Simulation summary

monoclinic Ca2N3PSnTi (space group Pm), -2.4% biaxial strain in the (001) plane
functional: HSE06
lattice parameter along the a axis: 6.007 angstrom
lattice constant b: 3.210 angstrom
unit cell dimension c: 6.397 angstrom
mass density: 4.606 g/cm^3
average nearest-neighbor distance: 2.167 angstrom
distance from calcium to the closest atom in its first coordination shell: 2.380 angstrom

orthorhombic CuMg2O4Pb (space group Pmm2), on the lattice of CdPbMg2O4
functional: LDA
average DOS within approximately ±0.2 eV of the Fermi level: 0.293 states/eV per atom
maximum atom-resolved spin moment: 0.000 μB

tetragonal Pb2SSnTe2 (space group I4/mmm)
functional: r²SCAN50
computed min. direct gap: 2.162 eV

monoclinic In8Pb3 (space group C2/m)
functional: PET-OMAD-S (machine-learned potential)
remark: doubtful: it relaxed to a cell whose proportions differ from the given one's by over 8%
shear modulus (VRH average): 7.45 GPa
Hill Young's modulus E_H: 21.08 GPa
Poisson's ratio (Voigt–Reuss–Hill average): 0.414
v_L (polycrystal): 2.433 km/s
transverse elastic wave velocity in the polycrystal: 0.931 km/s
elastic-constant Debye temperature T_D: 104.7 K

triclinic C9H8INO2S (space group P-1), at 6 GPa
functional: PET-MAD-S 1.6+D3(BJ) (machine-learned potential)
softest optical mode frequency at q = 0 (negative if unstable): 60.63 1/cm

LiTaO2 (space group P3m1), P3m1 order with 25% unlike pairs
functional: r2SCAN
formation enthalpy: -2.03 eV per atom

trigonal B2F2O3Sn (space group P31m)
functional: r2SCAN
computed VBM–CBM gap: 5.00 eV
observed: band gap 5.1 eV (powder, UV-vis reflectance)

cubic AgCs2F6Sb (space group Fm-3m), on the lattice of Cs2KSbF6
functional: HSE06+BSE
ground-state direct-exciton binding energy: 1.860 eV
excitation energy of the lowest-lying bright excitonic state: 3.254 eV
onset of the high-absorption region (α ≥ 10/μm): 3.068 eV

orthorhombic Mg2O3Pd (space group Immm), +2.25% shear strain between [100] and [010]
functional: vdW-DF
average DOS within approximately ±0.2 eV of the Fermi level: 0.691 states/eV per atom
E(ε) − E(0): 1.337 meV/atom
shear stress τ: 1.744 GPa

tetragonal LuMn2Sn2 (space group I4/mmm), on the lattice of LuMn2Ge2
functional: r2SCAN
average nearest-neighbor distance: 2.607 angstrom
avg. NN distance at the Sn site (5 neighbors): 2.493 angstrom

Hf2TiS6 (space group P-31m)
functional: HSE06
computed VBM–CBM gap: 1.39 eV

cubic F3NaYb (space group Pm-3m)
functional: SevenNet-l3i5 (machine-learned potential)
formation enthalpy: -3.49 eV per atom